Calculated properties

## LiScSe2 in P3m1
r2SCAN results
formation enthalpy: -1.80 eV/atom

## Mg2Pd4PbSi in R-3m, No. 166
r²SCAN, for the best-conducting or the mean polarisation results
remark: above a zero of ε1 at 2.23 eV that is too damped to count
lowest plasmon resonance energy (max-conductivity or avg. polarization): 14.17 eV

## Ca2NiCd in Cmcm
r2SCAN results
remark: the magnetic order is undecided
largest site-resolved magnetic moment: 0.26 Bohr magnetons
saturation magnetization: 0.00 T
magnitude of the spin polarisation P at the Fermi energy: 0.0 %
magnetic energy difference ΔE = E_other − E_FM (lowest-energy other order): -1 meV per magnetic atom

## tin tungstate in P213, No. 198
r2SCAN results
volume per atom: 16.6 A^3/atom
measured: SnWO4 (Pnna): volume 13.65 Å³/atom (diffraction)

## Na2PbSCl2 in I4/mmm, No. 139
HSE06 results
calculated lowest direct bandgap: 1.70 eV

## LiAsSe2 in Cc, No. 9
r²SCAN+rVV10 results
density ρ: 4.53 g cm⁻³
energy relative to competing phases: -22 meV per atom
cohesive energy E_c: 3.16 eV/atom

## KTaN2 in R-3m, No. 166
HSE06 results
calculated band gap E_g: 2.06 eV
measured: KTaN2 (Pbca): band gap 2.5 eV (powder, diffuse reflectance)

## RbPt2Se3 in R-3m, No. 166
r²SCAN+rVV10 results
remark: without LO-TO splitting
highest Γ-point phonon frequency: 228 cm^-1